First-principles data

TaWCo6 (P-6m2, #187) ((11-20) plane strained biaxially by +0.75%) was studied in PET-OMat-S (machine-learned potential), where its energy relative to the unstrained cell equals 1.833 meV/atom and its mean in-plane stress, positive in tension equals 3.306 GPa. Within DFT-r2SCAN, ordered Sn0.375Ge0.625 (Cm, #8) is found to have a density of states within about 0.2 eV of the Fermi level of 0.112 states/eV per atom. Within DFT (LDA), potassium hexafluorosilicate (K2SiF6) (Fm-3m, #225) ((111) plane strained biaxially by -1%) is found to have a lowest optical phonon at the zone centre (negative if imaginary) of 81.03 cm⁻¹, a mean electronic relative permittivity of 2.033, a long-wavelength refractive index (mean over directions) of 1.426 and a birefringence (extraordinary less ordinary index) of 0.000. As measured, unstrained K2SiF6 (I1_1 type, Fm-3m) has a refractive index of 1.3391 (at 589 nm). Ru4Pb3Si (R3, #146) was studied in DFT-PBE (remark: doubtful: it includes the strain energy of another functional's geometry), where its energy of formation equals 0.37 eV/atom. MgAl2 (Fmmm, #69) was studied in DFT-r2SCAN, where its density of states within about 0.4 eV of the Fermi level equals 0.375 states/eV per atom. Within DFT-PBEsol, CuRh2O4 (Fd-3m) (+1.5% uniaxial strain along [110], other dimensions held) is found to have a mean distance to the nearest neighbour of 2.020 Å, a shortest distance from Rh to its first shell of neighbours of 2.036 Å and a longest distance from Rh to its first shell of neighbours of 2.038 Å. Within DFT-PBE, BAlSb2 (R3m) (+1% biaxial strain in the (0001) plane) is found to have a strain normal to the (0001) plane of -0.396 %. ordered Mg0.75Cd0.25F2 (Amm2, #38) was studied in SevenNet-l3i5 (machine-learned potential), where its energy of formation equals -3.21 eV/atom. GeSi5N8 (I-4) was studied in DFT-PBEsol, where its volume equals 9.9 Å³/atom. BiIn3O6 (R3) (+1% uniaxial strain along [11-20]) was studied in PET-OMAD-S (machine-learned potential), where its energy relative to the unstrained cell equals 0.613 meV/atom and its uniaxial stress, positive in tension equals 1.473 GPa. Within HSE06@PBE, Sr2CaMoO6 (Fm-3m) is found to have a computed smallest direct gap of 3.973 eV. In the lab, Sr2CaMoO6 (P21/c) shows an optical gap of 2.7 eV (at room temperature, from the onset of optical absorption). Within PW91, MgCd3S2Se2 (Cm) (-3% biaxial strain in the (001) plane) is found to have a volume of 26.5 Å³/atom. Within LDA+U, vanadium oxytrifluoride (VOF3) (P21/c, #14) is found to have a computed band gap of 3.68 eV. Mg2TiSiO6 (R3, #146) was studied in DFT-PBE, where its volume equals 9.8 Å³/atom. copper (Cu) (Cmcm, #63) was studied in MACE-MPA-0 (machine-learned potential), where its energy relative to the I4/mmm structure equals 107.0 meV/atom. tin (Sn) (Pm-3m, #221) (pressure: 1 GPa) was studied in DFT-r2SCAN, where its volume equals 28.0 Å³/atom. In the lab, Sn (I41/amd) at ambient pressure shows a volume of 27.05 Å³/atom (diffraction). Within PET-MAD-S 1.6 (machine-learned potential), ZrW2 (Fd-3m) (+1.2% uniaxial strain along [111]) is found to have a volume of 18.7 Å³/atom. When unstrained ZrW2 (Fd-3m) is measured, the volume is 18.40 Å³/atom (diffraction). Within DFT-PBEsol, ScTe (P63/mmc) (-1.5% uniaxial strain along [11-20]) is found to have a density of states within about 0.2 eV of the Fermi level of 0.509 states/eV per atom, an energy relative to the unstrained cell of 0.986 meV/atom and a uniaxial stress, positive in tension of -0.902 GPa. Ag4PdNiSn2 (P-4m2) (+1.5% shear strain between [001] and [110]) was studied in SCAN (remark: doubtful), where its density of states at the Fermi level equals 0.390 states/eV per atom. MnFePtCo (P4mm, #99) was studied in DFT-PBE, where its net moment equals 2.17 μB/atom. SnGe9 (Imm2) was studied in PBE+D3, where its computed band gap equals 0.00 eV. When Ge0.9Sn0.1 (alloy, Fd-3m) is measured, the smallest direct gap is 0.53 eV (film, 59 nm, 82 K, photovoltage spectroscopy). Cu6InSn (P4/mmm, #123) ((001) plane strained biaxially by -1%) was studied in DFT-PBE (remark: doubtful), where its energy relative to the unstrained cell equals 1.484 meV/atom. Within mBJ, titanium dioxide (TiO2) (P6222, #180) is found to have a computed band gap of 4.22 eV. As measured, TiO2 (phase not stated) has a band gap of 3.2 eV (bulk). Pb2TiSnO6 (Amm2, #38) was studied in DFT-PBEsol, where its volume equals 13.1 Å³/atom.